InCl, (001) film, about 9 Å thick, with Li for the outermost In / HSE / calculated smallest direct gap: 3.367 eV
Cd2SSe (P3m1), (11-20) surface, 6.4 Å film / PBE+D3(BJ) / calculated smallest direct gap: 1.834 eV
InGaSe2 (Cm), sheet, 1 layer / HSE06@PBE / calculated smallest direct gap: 2.554 eV
KSbS2 (C2/c, monoclinic) / HSE06@PBE / calculated smallest direct gap: 2.396 eV [experiment: band gap = 1.67 eV (polycrystal, 300 K, database entry flagged as not calculated)]